Simulation summary

- sodium lithium niobium oxide NaLi2Nb3O6 (space group Cm, no. 8): MACE-MPA-0 (machine-learned potential) bulk modulus 154 GPa
- B3N2As (space group I-4m2, no. 119), -3.6% strain applied along the [001] axis: PBEsol on HSE06 bands+SOC electron mobility at 300 K (mean over directions) 594.6 cm²/(V s), electron mobility at 300 K (along the stress) 129.7 cm²/(V s), electron mobility at 300 K (across the stress, on average) 827.1 cm²/(V s), hole mobility at 300 K (mean over directions) 469.9 cm²/(V s), hole mobility at 300 K (along the stress) 294.6 cm²/(V s), hole mobility at 300 K (across the stress, on average) 557.6 cm²/(V s)
- Au-Cu compound AuCu (space group I4_1/amd, no. 141): BLYP formation energy 0.00 eV per atom [experiment: AuCu (P4/mmm): formation enthalpy -18 kJ/mol (320 K)]
- strontium aluminum silicide SrAlSi2 (space group P-3m1, no. 164): PBEsol formation energy -0.34 eV per atom